hybrid DFT (HSE06) gives Bi2Sc3SbO12 (space group P-1) a calculated Eg of 2.55 eV.

DFT (LDA) gives In3N (space group Imm2) a formation energy per atom of 0.12 eV atom⁻¹.

r2SCAN+U with 1.5 eV on Mo gives the (0001) facet of Mo2O3 (space group R-3c) (on: cation, u: Mo 1.5) a ΔE_ads(CO) at a metal/metalloid cation site of -0.79 eV, a ΔE_ads(H2O) at a metal/metalloid cation site of -0.85 eV and a ΔΔE_ads(CO − H2O) at a metal/metalloid ion site of 0.06 eV.

DFT (r2SCAN) predicts that Pr2MgNiO6 (space group P2_1/c) has a formation energy per atom of -2.78 eV atom⁻¹.

DFT (r2SCAN) predicts that Ca2HfZr2C3O2 (space group I4/mmm) has a shear modulus G of 131 GPa and a Young's modulus (Y) of 312 GPa.

the study of a defect (r2SCAN, against HSE06's band edges) predicts that interstitial H in BeGeAs2 (space group P41212) has a ΔHf of the defect at EF = E_VBM + Eg/2 in its most favorable growth limit of 1.73 eV.

DFT (r2SCAN) predicts that the (11-20) facet of NiCuGa3 (space group P3m1) (spin-paired calculation) has a WF of 4.68 eV.

In experiments on WMoSe2S2 (alloy, P63/mmc), the optical gap is 1.74 eV (nanostructure, UV-Vis absorbance). hybrid DFT (HSE06) predicts that WMoSe2S2 (space group P-6m2) has a calculated direct band gap of 1.41 eV and a bandgap calculated with spin–orbit coupling (SOC) of 1.18 eV.

DFT (r2SCAN) gives Ag2InO2 (space group R-3m) a formation energy per atom of -0.92 eV atom⁻¹.

DFT (r2SCAN) predicts that the (010) surface of beta-NbPd3 (space group Pmmn) has a specific surface energy of 1.83 J/m2.

r2SCAN+rVV10 gives the (101) facet of Cs6Pb5InBr18 (space group P1) a specific surface energy of 0.23 J/m2.

DFT (r2SCAN) predicts that CaSn3O7 (space group P-1) has a V/N of 12.7 Å^3/atom.

RPBE gives the (001) facet of MnPd5Hg2 (space group C2/m) an E_ads(H) from RPBE of -0.02 eV.

DFT (r2SCAN) gives Ni4Pd2In2N (space group I4/mmm) a bulk modulus B of 166 GPa.

r2SCAN+rVV10 gives KY2CuS4 (space group Cmcm) a shear modulus G of 36 GPa and a Young's modulus (Y) of 90 GPa.

DFT (r2SCAN) gives Mn3Fe4Co9 (space group Pm-3m) a formation energy per atom of -0.20 eV atom⁻¹.

DFT (r2SCAN) predicts that CsPd2Te3 (space group R-3m) has a V/N of 33.8 Å^3/atom.

G0W0 with spin-orbit coupling gives Zn4GaAlAs2Se4 (space group P2) a calculated Eg of 2.17 eV.

DFT (r2SCAN) predicts that neutral V_{N} in antiperovskite Ca3AuN (N-rich conditions) has a defect formation energy of 2.37 eV.

r2SCAN+rVV10 predicts that Gd2MoO6 (space group C2/c) has a formation energy per atom of -3.20 eV atom⁻¹.

DFT (r2SCAN) predicts that TiSn3O5 (space group Pmc2_1) has a magnetization M of 0.00 μB/atom.

DFT (r2SCAN) predicts that IrB2 (space group Pmmn) has a crystallographic density Dx of 12.43 g/cm³, a formation energy with respect to competing phases of 59 meV atom⁻¹, an E_coh per atom of 6.62 eV atom⁻¹ and a density of states at the Fermi level of 0.26 per eV per atom.

DD-r2SCANH with spin-orbit coupling predicts that In7Ga8Al16IrO48 (space group P2) has a calculated Eg of 3.79 eV.

r2SCAN+rVV10 gives Na6HfSn2S9 (space group C2/m) a magnetization M of 0.00 μB/atom.